First-principles data

formula; symmetry; case; method; remark; result; expt.
MnP-type PtGe; #62; (100) face, d_slab = 11.5 Å; DFT-PBE; -; workfunction 4.81 eV; -
orthorhombic NiCoFe; #44; (010) face, d_slab = 8.8 Å; DFT-PBEsol; -; "mean nearest-neighbour distance 2.434 Å; slab thickness between the outermost nuclei 6.989 Å; shortest interatomic distance 2.416 Å"; -
GeSSe; P3m1; sheet, 2 layers; PBE+D3(BJ); -; cleaving energy 0.38 J m⁻²; -
argutite (GeO2); -; -; PBEsol+D3(BJ); doubtful: it includes the strain energy of another functional's geometry; E_form -1.84 eV/atom; formation enthalpy -580.1 kJ/mol (298.15 K)
orthorhombic AgLi2Cl3; #71; (010) face, d_slab = 7.9 Å; DFT-PBEsol; -; CBM depth below vacuum 2.78 eV; -
tetragonal MgCuFeMo; #99; (110) face, d_slab = 5.6 Å; RPBE; -; total magnetic moment per atom 0.60 μB per atom; -
YAlPAs; Pmm2; -; rSCAN; -; "calculated maximum gap around the Fermi energy 0.890 eV; calculated highest occupied to lowest unoccupied eigenvalue gap 0.890 eV"; -
monoclinic Si3CGe2; #8; neutral V_Si center (next to 1 C), 30-atom supercell; DFT-PBEsol; -; mean density of states in a window of roughly ±0.4 eV centred on EF 0.191 states/eV per atom; -
PtPdSi2; Pmn21; (100) surface, 3.6 Å film; DFT-PBE; -; workfunction 4.93 eV; -
Ga3In3S3TeSe2; -; two-dimensional structure; DFT-PBEsol; -; mean 2D Young's modulus 61.57 N/m; -
PtCuAl4; P4/mmm; Co substituting for Cu, 1 in 4; DFT-PBEsol; -; "lattice parameter along the a axis 4.099 Å; unit cell dimension c 5.822 Å; ⟨dNN⟩ (dopant site, 8-fold coordination) 2.422 Å; volumetric strain based on volume per atom -0.851 %"; -
NaCl-type GaAs; -; -; DFT-PBE; -; bulk elastic modulus 72 GPa; GaAs (zincblende, F-43m): bulk modulus 75.5 GPa (300 K)
ZrNi4Zn; F-43m; neutral Zr vacancy, 24-atom cell; DFT (LDA); -; mean density of states in a window of roughly ±0.4 eV centred on EF 0.759 states/eV per atom; -
rhombohedral Cu3Pt2; #166; (10-11) face, d_slab = 9.2 Å; PET-MAD-S 1.6 (machine-learned potential); -; specific surface energy 1.90 J m⁻²; -
chalcopyrite CdGeAs2; -; (110) face, d_slab = 4.2 Å; DFT-r2SCAN; -; IP 5.54 eV; -
Cs2K2Ag2SbBi; Pm; -; PET-MAD-S 1.6 (machine-learned potential); -; average volume per atom 39.4 Å³/atom; -
monoclinic Zn5HgSe6; #6; -; PET-OMat-S (machine-learned potential); -; bulk elastic modulus 53 GPa; -
trigonal CdZn2Hg3S3Se3; #157; (10-10) face, d_slab = 6.2 Å; DFT-PBEsol; -; IP 5.94 eV; -
GeTiO4; P-421m; Nb substituting for Ti, 1 in 4; AM05; doubtful: the moment doesn't fit the electron count, so bands are partly filled on this k-mesh; "calculated maximum gap around the Fermi energy 1.444 eV; calculated highest occupied to lowest unoccupied eigenvalue gap 0.000 eV"; -
hexagonal ZrHf; #187; -; DFT-PBE; -; average volume per atom 23.0 Å³/atom; -
tetragonal Ti2CuS4; #141; Zn_Cu center, substitution level 1/4; DFT (LDA); doubtful: it includes the strain energy of another functional's geometry; energy of substitution -0.43 eV; -
CrP; -; (001) film, about 9 Å thick; DFT-PBE; doubtful; workfunction 4.88 eV; -
MnO; R-3m; N substituting for O, under +4.5% of biaxial strain in the (0001) plane, 1 in 16; DFT-PBE; doubtful; "cell spin magnetic moment 0.014 Bohr magnetons; highest spin moment of any atom 4.052 Bohr magnetons"; -
hexagonal Ga2SeS; #187; neutral V_Ga center (next to 1 Ga and 3 S), 32-atom supercell, elemental reference states; DFT (LDA); doubtful: it includes the strain energy of another functional's geometry; E_f 3.23 eV; -